DFT results

Al1 C1 Cr1 Nb1 (P-6m2), (11-20) biaxial strain, ε∥ = +2.4%, ε⊥ = 0 | AM05 | DOS within ~0.2 eV of EF: 0.728 states/eV per atom
ordered Nb0.5Ta0.5Mo (P4/mmm) | GGA-PBEsol | DOS within ~0.2 eV of EF: 0.587 states/eV per atom | Fermi-surface average of vF: 7.380 10⁵ m/s | ħω_p (directional average): 8.121 eV | ħω_p,ab: 8.122 eV | intraband plasma energy for polarisation parallel to the c axis: 8.121 eV | orientationally averaged ρλ figure of merit: 6.601 10⁻¹⁶ Ω m²
Cd2 Se3 Sn1 (P-3m1) | GGA-PBEsol | DOS within ~0.2 eV of EF: 0.101 states/eV per atom | VRH shear modulus G: 30.77 GPa | Hill-averaged Young's modulus: 80.22 GPa | elastic stiffness constant C11: 107.6 GPa | elastic stiffness constant C12: 45.50 GPa | elastic stiffness constant C13: 52.37 GPa
MnAg3 (Cmmm) | PW91 (remark: not the ground state) | DOS within ~0.2 eV of EF: 0.470 states/eV per atom | Fermi-surface average of vF: 5.339 10⁵ m/s | spin polarisation in the vicinity of the Fermi level: -39.09 % | maximum site-projected spin moment: 3.821 μB
Nb1 S3 Se3 W2, 2D sheet | PBE+SOC | DOS within ~0.2 eV of EF: 0.389 states/eV per atom
ZrN (P63/mmc), +3% biaxial strain in the (0001) plane, other dimensions held | GGA-PBE | DOS within ~0.2 eV of EF: 0.260 states/eV per atom
V1 Zr1 (Cmmm) | r²SCAN | DOS within ~0.2 eV of EF: 1.338 states/eV per atom | Fermi-surface average of vF: 3.786 10⁵ m/s | spin polarisation in the vicinity of the Fermi level: -17.72 % | maximum site-projected spin moment: 1.719 μB
L21 TiNi2In, (001) biaxial strain, ε∥ = +1.5%, ε⊥ = 0 | DFT-LDA | DOS within ~0.2 eV of EF: 0.861 states/eV per atom | Fermi-surface average of vF: 2.797 10⁵ m/s | strain energy: 7.125 meV atom⁻¹ | mean biaxial stress (tension positive): 5.421 GPa
Bi2 In1 Tl1 (P3m1), at p = 1.5 GPa | GGA-PBEsol | DOS within ~0.2 eV of EF: 0.108 states/eV per atom
SnGe6Pb (Pm), +2% biaxial strain in the (100) plane | GGA-PBE | DOS within ~0.2 eV of EF: 0.123 states/eV per atom | strain energy: 6.752 meV atom⁻¹ | mean biaxial stress (tension positive): 1.988 GPa
RuCuCo (Imm2) | GGA-PBE | DOS within ~0.2 eV of EF: 1.247 states/eV per atom | Fermi-surface average of vF: 2.327 10⁵ m/s | spin polarisation in the vicinity of the Fermi level: 13.77 % | maximum site-projected spin moment: 1.027 μB
Nb2 S2 Se1 Te1 (P3m1) | GGA-PBE | DOS within ~0.2 eV of EF: 1.021 states/eV per atom
Bi1 Nb2 S4 Sb1 (P-3m1), using the BiNb2AsS4 cell parameters | GGA-PBE (remark: doubtful) | DOS within ~0.2 eV of EF: 0.211 states/eV per atom
Hf2 Ni1 (Fm-3m) | GGA-PBEsol | DOS within ~0.2 eV of EF: 1.528 states/eV per atom | Fermi-surface average of vF: 2.842 10⁵ m/s
N3 Nb1 Ru1 Ti1 (P3m1) | r²SCAN | DOS within ~0.2 eV of EF: 0.319 states/eV per atom
Mo1 S2 Se2 V1 (P-6m2), +2.4% biaxial strain parallel to (0001) | PBE+D3(BJ) | DOS within ~0.2 eV of EF: 0.197 states/eV per atom | spin polarisation in the vicinity of the Fermi level: -27.25 % | maximum site-projected spin moment: 0.877 μB | strain energy: 13.61 meV atom⁻¹ | mean biaxial stress (tension positive): 4.952 GPa
Nb1 Se4 V1 (Cmmm), +2% biaxial strain parallel to (001) | GGA-PBE | DOS within ~0.2 eV of EF: 0.743 states/eV per atom | spin polarisation in the vicinity of the Fermi level: 16.56 % | maximum site-projected spin moment: 0.683 μB
NbSe2, sheet, +1% uniaxial strain along a shortest lattice vector | SCAN | DOS within ~0.2 eV of EF: 0.891 states/eV per atom
L10 FePd (P4/mmm), at p = 1.5 GPa | GGA-PBEsol | DOS within ~0.2 eV of EF: 0.624 states/eV per atom | Fermi-surface average of vF: 4.814 10⁵ m/s | spin polarisation in the vicinity of the Fermi level: -56.72 % | maximum site-projected spin moment: 2.914 μB [observed: FePd (P4/mmm) at ambient pressure: ordered moment = 3.01 μB (for Fe, extrapolated from room temperature to 0 K, by neutron diffraction)]
Br2 Ca2 Cu1 O2, 2D sheet, biaxial in-plane strain ε = +1.6% | GGA-PBEsol | DOS within ~0.2 eV of EF: 0.134 states/eV per atom | strain energy: 5.873 meV atom⁻¹ | average in-plane stress (tensile positive): 2.688 N/m
ordered Hf0.5Zr0.5 (P-6m2), +3% biaxial strain parallel to (0001) | DFT-LDA | DOS within ~0.2 eV of EF: 0.893 states/eV per atom | strain energy: 19.70 meV atom⁻¹ | mean biaxial stress (tension positive): 4.872 GPa
Pt2 Ta1 Te6 (C2/m), at p = 1.5 GPa | rev-vdW-DF2 | DOS within ~0.2 eV of EF: 0.512 states/eV per atom
Au1 Ni1 Sn2 (P-6m2), -1.2% biaxial strain parallel to (0001) | GGA-PBE | DOS within ~0.2 eV of EF: 0.403 states/eV per atom | strain energy: 2.471 meV atom⁻¹ | mean biaxial stress (tension positive): -1.716 GPa
B3 N4 Sc1 (P-6m2) | PBE+D3(BJ) | DOS within ~0.2 eV of EF: 0.129 states/eV per atom
Br1 Sb1 Sn2 (Amm2), at p = 1.5 GPa | optB86b-vdW | DOS within ~0.2 eV of EF: 0.320 states/eV per atom | Fermi-surface average of vF: 5.601 10⁵ m/s
Al1 As1 B1 N1 (Pmm2) | TPSS | DOS within ~0.2 eV of EF: 0.201 states/eV per atom | Fermi-surface average of vF: 8.298 10⁵ m/s
Co1 Cu2 In1 (P4/mmm) | revTPSS (remark: doubtful) | DOS within ~0.2 eV of EF: 0.484 states/eV per atom
Co1 Ni1 Ru1 Si6 (P3m1), at p = 3 GPa | GGA-PBE | DOS within ~0.2 eV of EF: 0.356 states/eV per atom
Mo1 Se1 Te1, 2D sheet | GGA-PBE | DOS within ~0.2 eV of EF: 0.316 states/eV per atom
Se2 Ta1, 2D sheet | GGA-PBEsol | DOS within ~0.2 eV of EF: 0.810 states/eV per atom
hcp Pd (P63/mmc) | DFT-LDA | DOS within ~0.2 eV of EF: 2.249 states/eV per atom | Fermi-surface average of vF: 2.624 10⁵ m/s
WMoRu6 (P-6m2), on the lattice of WMoCo6 | WC | DOS within ~0.2 eV of EF: 0.773 states/eV per atom